| Formula | Space group | System | expt. | Method | Remark | Result |
|---|---|---|---|---|---|---|
| SrZrO3 | Cmcm | - | - | DFT-r2SCAN | doubtful: it includes the strain energy of another functional's geometry | total energy with respect to the Pm-3m structure -43.01 meV/atom |
| CaCu3Ti4O12 | Im-3 | +1.5% biaxial strain in the (111) plane | unstrained CaCu3Ti4O12 (perovskite-like, Im-3): ordered moment 1 μB (powder, for Cu, neutron diffraction) | DFT (LDA) | - | density of states within about 0.4 eV of the Fermi energy 0.361 states/eV per atom; largest atomic spin magnetic moment 0.000 Bohr magnetons |
| TaNb2PO10 | Pm | - | - | DFT-PBE | doubtful | conduction-band effective mass 1.60 m0 |
| Nb6CN5 | #10 | - | - | DFT-PBEsol | - | atomic volume 10.6 Å^3/atom |
| B2NP | #187 | - | - | GFN1-xTB (tight binding) | doubtful: it relaxed to a cell whose proportions differ from the given one's by over 8% | Voigt–Reuss–Hill shear modulus 18.12 GPa; Young's modulus (Voigt–Reuss–Hill average) 51.48 GPa; second-order elastic constant C11 402.6 GPa; second-order elastic constant C12 392.1 GPa; second-order elastic constant C13 12.01 GPa; second-order elastic constant C33 30.66 GPa |
| LiCoMn3O8 | #166 | - | - | PBE+U | - | a-axis length 5.745 angstrom; unit-cell edge length c 15.30 angstrom |
| MgNiTi4O8 | F-43m | - | - | PET-OMat-S (machine-learned potential) | - | longitudinal sound velocity vl (polycrystalline) 7.269 km s⁻¹; S-wave velocity of the polycrystalline material 3.588 km s⁻¹; Debye temperature from elastic constants 536.8 K |
| MoSeTe | #187 | (0001) plane strained biaxially by -2% | - | DFT (LDA) | - | atomic volume 21.3 Å^3/atom |
| FePtNi6 | #123 | +2% uniaxial deformation along [100] | - | MACE-MPA-0 (machine-learned potential) | - | E(ε) − E(0) 2.345 meV/atom; uniaxial stress (tension positive) 3.308 GPa |
| MoVSe4 | #187 | -2.25% biaxial (0001) strain at constant perpendicular cell length | - | rev-vdW-DF2 | - | mean nearest-neighbour (NN) spacing 2.497 angstrom; shortest Se–neighbor distance in the first coordination shell 2.469 angstrom; longest Se–neighbour distance in the first coordination sphere 2.525 angstrom |
| Hg2ZnS2Se | #156 | -3% [1-100] uniaxial strain, lateral dimensions fixed | - | Stillinger-Weber (force field) | - | minimum optical phonon frequency ω_min at the Γ point (imaginary modes negative) 44.93 cm-1 |
| HfPdSi | #62 | P = 15 GPa | - | DFT-PBE | - | minimum optical phonon frequency ω_min at the Γ point (imaginary modes negative) 107.4 cm-1 |
| niobium dioxide (NbO2) | #225 | - | NbO2 (I41/a): volume 11.69 Å³/atom (diffraction) | DFT-r2SCAN | - | atomic volume 10.2 Å^3/atom |
| rock-salt silver chloride | - | (111) plane strained biaxially by +2.4% | - | DFT-PBEsol | - | minimum optical phonon frequency ω_min at the Γ point (imaginary modes negative) 99.15 cm-1 |
| Ga2TeSe | P63mc | +1.5% biaxial strain in the (0001) plane | - | PBE+D3(BJ) | - | a-axis length 3.993 angstrom; unit-cell edge length c 16.11 angstrom; density ρ 5.167 g/cm^3; mean nearest-neighbour (NN) spacing 2.523 angstrom; shortest Se–neighbor distance in the first coordination shell 2.546 angstrom; longest Se–neighbour distance in the first coordination sphere 2.546 angstrom |
| Ti2CdPb | Pmmm | -0.75% biaxial strain in the (001) plane | - | WC | - | minimum optical phonon frequency ω_min at the Γ point (imaginary modes negative) 74.82 cm-1 |
| FeCoPdCu | #47 | (001) plane strained biaxially by +3% | - | BLYP | - | density of states within about 0.2 eV of the Fermi energy 0.883 states/eV per atom; mean Fermi velocity ⟨vF⟩ 2.850 10⁵ m/s; DOS spin polarization near EF -64.71 %; largest atomic spin magnetic moment 2.959 Bohr magnetons |
| LuIn2Bi2As | #187 | - | - | DFT (LDA) | - | a-axis length 4.686 angstrom; unit-cell edge length c 10.95 angstrom; density ρ 7.159 g/cm^3; mean nearest-neighbour (NN) spacing 2.733 angstrom; shortest As–neighbor distance in the first coordination shell 2.656 angstrom; longest As–neighbour distance in the first coordination sphere 2.706 angstrom |
| ZrTiN2 | #123 | P = 1.5 GPa | - | DFT-PBEsol | - | minimum optical phonon frequency ω_min at the Γ point (imaginary modes negative) 226.8 cm-1 |
| LiCaCrF6 | P-31c | +2.25% shear strain between [1-100] and [0001] | - | PET-OMat-S+D3(BJ) (machine-learned potential) | - | E(ε) − E(0) 0.934 meV/atom; shear stress component 1.066 GPa |
| Nb2Se8I | I422 | - | - | PET-OMat-S (machine-learned potential) | - | minimum optical phonon frequency ω_min at the Γ point (imaginary modes negative) 31.41 cm-1 |
| In2AlGaSb3As | #38 | - | - | LAK | - | atomic volume 32.0 Å^3/atom |
| orthorhombic lead fluoride | - | - | PbF2 (CaF2 type, Fm-3m): band gap 5.0 eV (approximate) | DFT-PBE | - | calculated band gap 4.23 eV |
| Cu2MgSnS4 | P-3m1 | at 6 GPa | - | AM05 | - | density of states within about 0.2 eV of the Fermi energy 0.432 states/eV per atom |